vdW-DF-cx gives hexagonal Pd₂Al (space group P6₃/mmc) a density of states within about 0.2 eV of the Fermi level of 0.284 states/eV per atom.
PBEsol predicts that monoclinic Al₂Ge₂Te₇ (space group C2/m) has a density of 5.611 g/cm³, a mean distance to the nearest neighbour of 2.725 Å, a lattice constant a of 7.966 Å, a lattice constant b of 11.91 Å, a lattice constant c of 7.044 Å and a β of the conventional cell of 104.6 °.
HSE06 predicts that rhombohedral RuPdGe₂Si₂ (space group R-3m) has a density of states within about 0.2 eV of the Fermi level of 0.325 states/eV per atom.
r²SCAN+rVV10 predicts that cubic C₄H₁₂Br₄FeP (space group F-43m) (ε_biax = +2% in the (001) plane) has a computed band gap of 1.9 eV.
PBEsol gives Fe6NO (space group R-3) a density of states within about 0.2 eV of the Fermi level of 0.968 states/eV per atom, a spin polarisation near the Fermi level of -33.13 %, a shear modulus (Hill average) of 88.17 GPa, a Young's modulus (Hill average) of 227.4 GPa, an elastic constant C11 of 300.4 GPa and an elastic constant C12 of 131.0 GPa.
r2SCAN predicts that cubic IrAgZnGa (space group F-43m) has an energy of formation of -0.2 eV per atom.
PET-MAD-S 1.6+D3(BJ) (machine-learned potential) gives monoclinic Ag₂CdSnTeS₂Se (space group Cm) (+1.2% [010] uniaxial strain) a volume of 27 Å³ per atom.
r2SCAN gives 51R-SiC (space group R3m) (+2.4% uniaxial strain along [0001]) (remark: doubtful: the result may have an error that comes from the set-up or the analysis) a mean electron mass of 0.58 electron masses. When unstrained SiC (α, P63mc) is measured, the electron mass is 0.6 m_e (averaged effective mass).
r²SCAN+rVV10 predicts that monoclinic WNb₃S₇Te (space group Pm) (ε_biax = -2.4% in the (001) plane) has a volume of 19 Å³ per atom.
rev-vdW-DF2 gives monoclinic CBr4 (space group C2/c) (at 8 GPa) (remark: without LO-TO splitting) a top optical phonon of 638 cm⁻¹.
PBEsol gives monoclinic MnGeO₃ (space group C2/c) (antiferromagnetic order between adjacent (001) planes) a largest spin moment on one atom of 4.402 μB and an energy relative to the ferromagnetic start of -59.31 meV per Mn atom. Experimentally, MnGeO3 (C2/c) has an ordered moment of 4.29 μB (for Mn, 4 K, neutron powder diffraction).
SevenNet-0 (machine-learned potential) gives tetragonal Sc₅CoGa₄ (space group P4/mmm) a volume of 18 Å³ per atom.
SevenNet-0 (machine-learned potential) predicts that orthorhombic FeCo₄Ni₃ (space group Pmm2) has an energy of formation of 0.0 eV per atom.
PBEsol predicts that a sheet of NpSO5 (+1.2% biaxial strain in its plane) has a mean distance to the nearest neighbour of 1.637 Å, a height between the outermost atoms of 3.308 Å, a shortest distance from O to its first shell of neighbours of 1.550 Å and a longest distance from O to its first shell of neighbours of 1.750 Å.
HSE06 predicts that trigonal W₂Ru₇Co (space group P3m1) (shear strain of +6.75% between the [1-100] and [0001] directions) (remark: doubtful: the cells may be in different spin or electronic states, so their differences needn't come from the stated change) has a net moment of 0.2 μB per atom.
HSE06 gives rhombohedral Ge₃Bi₂Te₆ (space group R3m) a density of states within about 0.4 eV of the Fermi level of 0.182 states/eV per atom.